Comparing methods with experiment: static dielectric constant

ilmenite CdTiO3 (R-3). In the lab it is 20 (powder, along c, infrared reflectance). Calculations give 21.57 with DFT-PBEsol, 21.2 with hybrid DFT (HSE06), 19.9 with r²SCANh, 23.73 with DFT-PBE, 20.68 with DFT (LDA) and 20.6 with DFT (r2SCAN).

monoclinic GaTe. In the lab it is 9.66 (monoclinic, in the basal plane) and 9.7 (along c). Calculations give 10.5 with r²SCAN+D4, 10.3 with DFT-PBE, 12.9 with DFT-PBEsol, 10.7 with r²SCAN+rVV10, 13.8 with PBE+D3, 9.82 with DFT (r2SCAN), 8.89 with PBE0 and 10.7 with r²SCAN and r²SCAN+rVV10.

cotunnite (PbCl2) (Pnma). Measurements give 33.5 (273 K, 0.5-3 MHz) and 32.2 (298 K). Calculations give 33.68 with DFT (r2SCAN), 31.8 with r²SCAN and r²SCAN+rVV10, 31.7 with r²SCAN+rVV10 and 28.94 with DFT-PBEsol.

CaWO4 (I41/a). In the lab it is 10 (ceramic, microwave frequency) and 10.7 (powder, microwave permittivity measurement). Calculations give 12.1 with DFT (LDA), 10.4 with hybrid DFT (HSE06), 11.1 with revPBE+D3, 11.51 with DFT-PBEsol, 10.34 with DFT (r2SCAN), 10.4 with PBE0, 11.37 with DFT-PBE and 9.81 with r²SCAN0.

LiNb3O8 (P21/c). Measurements give 34 (ceramic, at microwave frequency). Calculations give 34.4 with DFT (r2SCAN), 32.8 with HSE06+D3, 33.5 with DFT (LDA), 34.8 with PBE0, 33.3 with r²SCAN+rVV10, 35.62 with DFT-PBEsol, 38.1 with DFT-PBE and 35 with hybrid DFT (HSE06).

crocoite (PbCrO4). Measurements give 9.6 (crocoite, mineral, radio to microwave frequency). Calculations give 25.5 with DFT (r2SCAN).

Ba3MnTa2O9 (P-3m1). Measurements give 27 (complex perovskite, ceramic, at microwave frequency) and 22 (perovskite, ceramic, annealed in N2, at 11.4 GHz). Calculations give 36.6 with r²SCAN+U and HSE06.

zinc-blende AlAs (F-43m). Measurements give 10.06 (zincblende), 10.1 (zincblende, 300 K), 10 (zincblende, low frequency) and 10.16 (zincblende). Calculations give 11.57 with DFT-PBE, 10.21 with DFT (r2SCAN), 10.1 with hybrid DFT (HSE06), 11.42 with DFT (LDA), 11.5 with RPBE, 9.97 with PBE0, 11.54 with DFT-PBEsol and 10.2 with B3LYP.